Calculated properties

When the CdLi2SiS4 (100) surface (space group I-4, no. 82) (5.6 Å thick layer) is calculated with PET-OMAD-S+D3(BJ) (machine-learned potential), the surface energy is 0.72 J/m2.

We ran r2SCAN-L on a fluorine-for-oxygen substitution (next to 5 Li and 1 Ru) in RuLi3O4 (space group P2/c, no. 13) (1 of 16 replaced) and found that its net spin magnetisation per cell is 1 μB and its maximum site-projected spin moment is 1.861 μB.

We ran PET-OMAD-S (machine-learned potential) on W2S5O (space group C2/m, no. 12) (remark: doubtful: it relaxed to a cell whose proportions differ from the given one's by over 8%) and found that its polycrystalline shear wave velocity is 1.922 km s⁻¹ and its Debye temperature from elastic wave velocities is 219.4 K.

When a neutral selenium vacancy (next to 1 Sn and 2 Ti) in a sheet of Sn2Ti2ZrSe10 (periodic cell with 30 atoms) is calculated with DFT-PBEsol (remark: doubtful: the moment doesn't fit the electron count, so bands are partly filled on this k-mesh), the net spin magnetisation per cell is 1.333 μB and the maximum site-projected spin moment is 0.265 μB.

When MgAuBiTe3 (space group P21/m) is calculated with MS0, the density of states within about 0.4 eV of the Fermi energy is 0.244 states/eV per atom.

We ran DFT-PBEsol on the AlTlFr2F6 (110) surface (space group Fm-3m, no. 225) (9.6 Å thick layer) and found that its surface energy is 0.28 J/m2.

We ran DFT-PBEsol on a neutral Ga vacancy in CaRh3Ga2 (space group P6/mmm) (36-atom cell, from the pure elements) and found that its defect formation energy is 3.14 eV.

When the (010) surface of In2AlP3 (space group Cm) (12.2 Å film) is calculated with DFT-PBEsol, the CBM depth below vacuum is 4.29 eV.

When Al3Nb12Ti (space group Pmmm, no. 47) is calculated with DFT-r2SCAN, the density of states within about 0.4 eV of the Fermi energy is 1.079 states/eV per atom.

We ran DFT-HSE06 on AgAlSe2 (space group P-4m2) and found that its theoretical largest eigenvalue gap in the neighborhood of the Fermi level is 1.803 eV and its theoretical highest occupied to lowest unoccupied eigenvalue gap is 1.803 eV. When AgAlSe2 (I-42d) is measured, the band gap is 2.55 eV.

We ran DFT-PBEsol on the MoKPO5Cl (100) surface (space group P4/nmm, no. 129) (12.9 Å thick layer) and found that its CBM depth below vacuum is 4.57 eV.

When the Ti5GeSb2 (101) surface (space group I4/mcm, no. 140) (4.6 Å thick layer) is calculated with BEEF-vdW, the work function is 4.37 eV.

When Ru4TiGe3 (space group Pmmm, no. 47) is calculated with DFT-PBEsol, the density of states within about 0.4 eV of the Fermi energy is 0.224 states/eV per atom, the polycrystalline shear modulus in the Voigt-Reuss-Hill approximation is 93.58 GPa, the aggregate Young's modulus Y (VRH) is 248.6 GPa, the Hill-averaged Poisson ratio is 0.329, the speed of sound (longitudinal, polycrystalline) is 5.984 km s⁻¹ and the polycrystalline shear wave velocity is 3.025 km s⁻¹.

When WInTl2O3F3 (space group R3, no. 146) is calculated with DFT-HSE06, the theoretical electronic band gap is 3.81 eV.

We ran rMS-RPBEl on the Al5P2Sb3 (11-20) surface (space group R3m, no. 160) (6.2 Å thick layer) and found that its CBM depth below vacuum is 4.84 eV.

When Mg3Ca2SrO6 (space group C2/m, no. 12) is calculated with SevenNet-l3i5+D3(BJ) (machine-learned potential), the polycrystalline shear wave velocity is 4.325 km s⁻¹ and the Debye temperature from elastic wave velocities is 620.5 K.

When Zn substituting for Ga (site 1 of 5) in Ga5AlN5As (space group P3m1) (1 in 20) is calculated with DFT (LDA) (remark: doubtful: it includes the strain energy of another functional's geometry), the substitution energy is 0.30 eV.

We ran DFT-r2SCAN on a neutral sulfur vacancy in Zr2CS MAX phase (space group P63/mmc, no. 194) (periodic cell with 32 atoms) and found that its average displacement of first-nearest-neighbor atoms away from the defect site is 0.006 Å and its largest host-atom relaxation distance is 0.026 Å.

We ran r2SCAN+SOC on a zinc-for-gold substitution (site 3 of 3) in SnGa3Au4Ca2 (space group C222, no. 21) (1 of 12 replaced) (remark: doubtful: it includes the strain energy of another functional's geometry) and found that its substitution energy is 0.72 eV.

We ran DFT-HSE06 on a neutral nitrogen vacancy (next to 2 Mo and 4 W) in Mo3WN2 (space group P-4m2, no. 115) (24-atom simulation cell, with respect to the elemental phases) (remark: doubtful: it includes the strain energy of another functional's geometry) and found that its defect formation energy is 0.49 eV.

We ran DFT-r2SCAN on the ZnIr3Fe2 (110) surface (space group P4/mmm, no. 123) (3.8 Å thick layer) and found that its density of states within about 0.2 eV of the Fermi energy is 1.200 states/eV per atom, its spin polarisation of the electronic states near the Fermi level is -32.83 % and its maximum site-projected spin moment is 3.122 μB.

When a phosphorus-for-tellurium substitution in BiLa2Te (space group R-3m, no. 166) (1 of 7 replaced) is calculated with DFT-r2SCAN, the unit-cell parameter a is 4.642 Å, the cell length c is 22.59 Å, the average distance from the dopant site to its 6 nearest neighbors is 3.068 Å and the ΔV_atom/V_atom is -1.409 %.

We ran DFT-HSE06 on the TaCaNO2 (100) surface (space group I4/mcm, no. 140) (10.9 Å thick layer) and found that its surface energy is 1.19 J/m2.

We ran DFT-r2SCAN on In2TeS5 (space group P1) and found that its bulk elastic modulus is 18 GPa.

We ran DFT-HSE06 on the GaSb (001) surface (space group P42/mnm, no. 136) (6.5 Å thick layer) and found that its theoretical electronic band gap is 0.38 eV. As measured, bulk GaSb (F-43m) has a band gap of 0.67 eV (298 K).

We ran DFT-PBEsol on a germanium-for-oxygen substitution (site 3 of 3) in beta-Y2Si2O7 (space group C2/m, no. 12) (dopant: Ge, 7.14%) and found that its theoretical largest eigenvalue gap in the neighborhood of the Fermi level is 1.443 eV and its theoretical highest occupied to lowest unoccupied eigenvalue gap is 1.443 eV.

When a neutral silicon vacancy (next to 1 Ge, 1 Si and 2 Sn) in Sn3Ge3Si (space group Cm, no. 8) (periodic cell with 42 atoms) is calculated with DFT-r2SCAN, the largest host-atom relaxation distance is 2.020 Å.

When the Ni7Zr2 (001) surface (space group C2/m, no. 12) (17.9 Å thick layer) is calculated with DFT-HSE06, the density of states within about 0.2 eV of the Fermi energy is 0.532 states/eV per atom.

We ran DFT-PBEsol on a (110) slab of Zn3YCa2 (around 8 Å in thickness) and found that its unit-cell parameter a is 5.043 Å, its unit-cell parameter b is 10.82 Å, its average nearest-neighbor distance is 3.001 Å and its out-of-plane distance between the outermost atoms is 5.263 Å.

We ran optPBE-vdW on Pt3RhLa2Si4 (space group C222, no. 21) and found that its density of states within about 0.4 eV of the Fermi energy is 0.523 states/eV per atom.

When a neutral Cs interstitial in Cs2MgCrH6 (space group P-3m1) (30-atom cell) is calculated with DFT (LDA), the theoretical largest eigenvalue gap in the neighborhood of the Fermi level is 0.275 eV and the theoretical highest occupied to lowest unoccupied eigenvalue gap is 0.000 eV.

We ran r2SCAN+rVV10 on a tantalum-for-yttrium substitution in orthorhombic YLaO3 (1 of 8 replaced) and found that its theoretical largest eigenvalue gap in the neighborhood of the Fermi level is 3.704 eV and its theoretical highest occupied to lowest unoccupied eigenvalue gap is 0.651 eV.